DFT results

formula  space group  system  method  remark  result  experiment
Ga2S3  R-3c  -  PET-OMat-S (machine-learned potential)  -  C44 11.54 GPa; Poisson's ratio (Hill) 0.374; v_L (polycrystal) 5.207 km s⁻¹; S-wave velocity of the polycrystalline material 2.338 km s⁻¹; elastic Debye temperature θ_D 295.5 K  -
Ruddlesden-Popper PbBa2O4  -  (001) facet, film thickness 6.7 Å  HSE06@PBE  -  calculated band gap 2.38 eV  bulk PbBa2O4 (I4/mmm): band gap = 1.45 eV (powder, diffuse reflectance)
InCdScO4  R3m  -  DFT-PBE  without LO-TO splitting  top zone-centre optical mode 553 cm-1  -
MgZnO2  Cm  (010) surface, 8.2 Å film  DFT-PBEsol  -  ionisation energy 5.72 eV  -
D022 Pd3Nb  -  (100) facet, film thickness 5.8 Å  DFT-PBE  -  density of states within about 0.2 eV of the Fermi energy 0.946 states/eV per atom  -
TaZr2C2N  I4/mmm  (001) facet, film thickness 20.5 Å  DFT (LDA)  -  density of states within about 0.2 eV of the Fermi energy 0.283 states/eV per atom  -
PbSnBa2O6  I4/m  (100) facet, film thickness 11.8 Å  rVV10  doubtful: it includes the strain energy of another functional's geometry  surface energy σ 1.19 J m-2  -
BiSb3Se3Te3  Cm  -  HSEsol  -  calculated band gap 0.25 eV  -
MoTaCN  P-6m2  neutral vacancy on the C sublattice, simulation box of 32 atoms  DFT (r2SCAN)  -  density of states within about 0.4 eV of the Fermi energy 0.396 states/eV per atom  -
AgSbSeTe  P3m1  (11-20) facet, film thickness 6.4 Å  HSE06@PBE  -  calculated band gap 0.75 eV  -
W3Mo2  C2/m  (100) surface, 19.5 Å film  EAM (force field)  -  surface energy σ 3.01 J m-2  -
Al4Tl4P4SbAs3  P3m1  -  DFT (r2SCAN)  -  average volume per atom 25.7 Å^3/atom  -
InGaS2  R3m  sheet, 1 layer  DFT (LDA)  -  hole effective mass (harmonic mean over directions) 3.148 m_e  -
ScIn2AlN4  C2/m  neutral Sc vacancy, 32-atom cell  DFT-PBE  doubtful: the moment doesn't fit the electron count, so bands are partly filled on this k-mesh  total spin moment per cell 2.22 μ_B; largest on-site spin moment 0.209 μ_B  -
PtSeTe  P3m1  neutral Se-on-Pt antisite, 27-atom cell, from the pure elements  DFT-PBEsol  -  defect formation energy 1.44 eV  -
KAgBr2  P-3m1  (10-10) surface, 14.7 Å film  HSE06@PBE  -  ionisation energy 6.43 eV  -
Fe  Fm-3m  -  DFT-PBEsol  doubtful  average volume per atom 9.8 Å^3/atom  Fe (Im-3m): volume = 11.78 Å³/atom (diffraction)
TiMg2GeO6  R3  -  rigid-ion Morse (force field)  -  Hill-averaged shear modulus G_H 84.57 GPa; isotropic Young's modulus in the Voigt–Reuss–Hill (VRH) scheme 218.6 GPa; max. Γ phonon freq. (computed cell) 831.1 cm-1; enthalpy of mixing ΔH_mix from the R-3 end members MgTiO3 and MgGeO3 3.219 meV per atom; Poisson's ratio (Hill) 0.292; v_L (polycrystal) 8.189 km s⁻¹  -
GaMnGe  P4/nmm  -  DFT (LDA)  -  density of states within about 0.2 eV of the Fermi energy 0.717 states/eV per atom; electron spin polarization in an energy window around E_F -51.54 %; largest on-site spin moment 1.775 μ_B  ordered moment = 1.66 μB (Cu2Sb type, for Mn, M(I) site)
D022 Al3Nb  I4/mmm  -  DFT (LDA)  -  a-axis lattice constant 3.797 Å; c lattice constant 8.520 Å  a = 3.844, c = 8.605 Å (D022)
CrSiTe3  R-3  -  PBE+D3(BJ)  -  largest on-site spin moment 2.815 μ_B  ordered moment = 2.8 μB (rhombohedral van der Waals layered, single crystal, for Cr, 2 K, isothermal magnetization)
Ta3BaO6  Cm  neutral vacancy on the Ta sublattice, 30-site supercell, all Δμ = 0 relative to the elemental phases  DFT-PBEsol  -  defect formation energy 0.10 eV  -
Au2Ba  P6/mmm  -  DFT (r2SCAN)  -  density of states within about 0.4 eV of the Fermi energy 0.323 states/eV per atom  -
In3AsSb2  Imm2  -  DFT-PBE  -  E_form -0.15 eV atom⁻¹  -